PBEsol predicts that ZnGeNAs (P3m1) (external pressure of 7.5 GPa) has an atomic volume of 16 Å3/atom.

LDA gives ZnGe2SnO5 (P3m1) (remark: doubtful: it relaxed to a cell whose proportions differ from the given one's by over 8%) an atomic volume of 13 Å3/atom.

PBEsol predicts that GaSb (I-4m2) has an atomic volume of 23 Å3/atom.

CHGNet 0.3.0 (machine-learned potential) predicts that vacancy-ordered double perovskite cesium hexachloroplatinate ((001)-plane biaxial strain: -1.5%) has an atomic volume of 31 Å3/atom. In experiments on unstrained Cs2PtCl6 (Fm-3m), the volume is 29.41 Å³/atom (diffraction).